{"formula": "copper indium oxide", "sg": "P4mm", "experimental value": "CuInO2 (R-3m): volume = 13.60 Å³/atom (diffraction)", "xc": "DFT (PBEsol)", "volume per atom [Å3/atom]": 11.9}
{"formula": "ordered In0.5Ga0.5S0.5Se0.5", "sg": "P-6m2", "case": "(0001) plane strained biaxially by -1%", "xc": "PBE+D3(BJ)", "volume per atom [Å3/atom]": 24.7}